Simulation summary

In the lab, MgZn2O3 (alloy, P63mc) shows a band gap of 3.99 eV (film, optical transmission). hexagonal MgZn2O3 (P63mc) was studied in HSE06, where its theoretical energy gap equals 3.00 eV.
Within PET-OMat-S (machine-learned potential), hexagonal ZrWC2 (P-6m2) is found to have a ΔH_f of -0.16 eV atom⁻¹.
cubic Mn3AsF12 (Im-3m) was studied in PBE+U, where its unit-cell parameter a equals 8.026 Å.
Within r2SCAN, monoclinic PtPdNi2Si4 (Pm) ((010) biaxial strain, ε = -2.4%) is found to have a near-Fermi-level density of states (DOS, window half-width ≈ 0.2 eV) of 0.303 states/eV per atom.
tetragonal ordered MgZr0.5Hf0.5O3 (P4/mmm) was studied in SevenNet-l3i5 (machine-learned potential), where its lowest zone-center optical phonon frequency (negative if imaginary) equals -287.7 cm⁻¹.
Within PBEsol, monoclinic V3Se4 (C2/m) ((010)-layered antiferromagnetic order) is found to have a magnetic moment of 0.00 μ_B/atom.
Within GW (G0W0@PBEsol), α-sodium aluminate is found to have a theoretical energy gap of 7.36 eV.
Within PBEsol, hexagonal LiRh (P-6m2) is found to have a lowest zone-center optical phonon frequency (negative if imaginary) of 181.2 cm⁻¹.
monoclinic Au2P3 (C2/m) (uniaxial strain ∥ [001]: +1.5%) was studied in r2SCAN, where its longest P bond length in the first coordination shell equals 2.352 Å and its mean lateral strain ε_lat equals -0.487 %.
rhombohedral Cr5Ga2B3 (R-3m) was studied in PBE, where its unit-cell parameter a equals 2.908 Å and its c-axis length equals 45.05 Å.
Within r2SCAN, triclinic NaVGe3O8 (P-1) is found to have a maximum local spin moment of 1.810 Bohr magnetons.
cubic ordered Ba0.5Sr0.5TiO3 (Fm-3m) (+2.4% biaxial strain in (001), no Poisson relaxation) was studied in PBEsol, where its mean distance to the closest neighbouring atom equals 2.158 Å, its min. Ba–1NN distance equals 2.818 Å and its longest Ba bond length in the first coordination shell equals 2.851 Å.
orthorhombic Ag6AlSn (Pmm2) was studied in PBE, where its ΔH_f equals -0.03 eV atom⁻¹.
Within LDA, a sheet of GeSnSe4 is found to have a conduction band minimum below the vacuum level of 5.76 eV.
tetragonal ordered TlTa0.5Nb0.5O3 (P4/mmm) (uniaxial strain ∥ [110]: +1%) was studied in PBEsol, where its mean lateral strain ε_lat equals -0.290 %.
Within revTPSS, monoclinic Hf3Si4Ge7 (Cm) (remark: doubtful: it includes the strain energy of another functional's geometry) is found to have a ΔH_f of -0.08 eV atom⁻¹.